{"compound": "In5AlP5As", "space_group": "#8", "system": "neutral antisite Al on the In sublattice (AlIn) (site 5 of 5), supercell of 36 atoms", "method": "DFT (PBEsol)", "calculated maximum gap around the Fermi energy [eV]": 0.786, "calculated energy of the lowest unoccupied state relative to the highest occupied state [eV]": 0.786}
{"compound": "M-YTaO4", "system": "substitutional Bi impurity at the Y site (BiY), substituted fraction x = 1/8", "experimental value": "undoped YTaO4 (C2/c): band gap 5.0 eV (transmittance)", "method": "r²SCANh", "calculated maximum gap around the Fermi energy [eV]": 4.969, "calculated energy of the lowest unoccupied state relative to the highest occupied state [eV]": 4.969}
{"compound": "CNAS (Ca3Al3Si2NbO14)", "system": "substitutional Ge impurity at the Al site (GeAl), substituted fraction x = 1/6", "method": "DD-RSH-CAM", "calculated maximum gap around the Fermi energy [eV]": 5.082, "calculated energy of the lowest unoccupied state relative to the highest occupied state [eV]": 0.350, "total spin magnetic moment of the cell [μB]": 1, "largest atomic spin magnetic moment [μB]": 0.262}
{"compound": "ZrSnSe4", "space_group": "#82", "system": "substitutional I impurity at the Se site (ISe), substituted fraction x = 1/20", "method": "DFT (PBEsol)", "calculated maximum gap around the Fermi energy [eV]": 0.653, "calculated energy of the lowest unoccupied state relative to the highest occupied state [eV]": 0.000}